Calculated properties

## tetragonal Co2NiGa3 (space group P4/mmm)
PET-OMat-S (machine-learned potential) results
remark: without LO-TO splitting
highest-frequency Γ mode without LO–TO splitting: 234 cm^-1

## ZrSnS3Se (space group C2/m), neutral S-on-Sn antisite (next to 6 S), 24-atom cell
HSE06 results
theoretical width of the largest electronic gap close to EF: 0.812 eV
theoretical ε(lowest unoccupied) − ε(highest occupied): 0.812 eV

## tetragonal Ca2IrCuN (space group P4/mmm), neutral boron in an interstitial position, 30-site supercell
r²SCAN+SOC results
mean density of states in a window of roughly ±0.4 eV centred on EF: 0.316 states/eV per atom

## Sc5SbSe4 (space group Immm), (010) surface, 9.7 Å film
HSE06 results
mean density of states in a window of roughly ±0.2 eV centred on EF: 0.448 states/eV per atom

## trigonal La3Bi2Se (space group P-3m1), (10-10) surface plane, 7.8 Å thick
HSE06 results
mean density of states in a window of roughly ±0.2 eV centred on EF: 0.502 states/eV per atom

## monoclinic CsUO3Cl (space group P2_1/m)
r2SCAN results
lattice constant a: 7.835 Å
b lattice parameter: 4.139 Å
lattice parameter c: 8.890 Å
volumetric mass density: 5.433 g cm⁻³
mean NN distance: 2.277 Å
β (conventional cell): 105.5 degrees
experiment: a = 7.777, b = 4.125, c = 8.77 Å (single crystal, 296 K, single-crystal X-ray diffraction, on the paper's own axes)

## monoclinic ZrSe3 (zirconium triselenide) (space group P2_1/m), platinum-for-zirconium substitution, 12.5% Pt substitution
rVV10 results
mean density of states in a window of roughly ±0.4 eV centred on EF: 0.163 states/eV per atom

## tetragonal SrAgCu (space group I-4m2)
PBEsol results
volume per atom: 23.8 Å³/atom

## monoclinic FrGaS2 (space group C2/c)
HSE06 results
volume per atom: 33.3 Å³/atom

## CoPd3 (space group P4/mmm), Zn substituting for Pd (next to 12 Pd), 1 in 24
PBEsol results
mean density of states in a window of roughly ±0.4 eV centred on EF: 1.111 states/eV per atom
electron spin polarization in an energy window around EF: -45.82 %
highest spin moment of any atom: 2.055 μ_B

## tetragonal RbNaS (space group P4/nmm), (100) surface plane, 11.6 Å thick
SCAN results
theoretical minimum direct band gap: 2.426 eV

## Ca5Y3S8 (space group R-3m), Pb substituting for Ca (site 1 of 3), 1 in 10
SOGGA11 results
remark: doubtful: it includes the strain energy of another functional's geometry
energy of substitution: 3.47 eV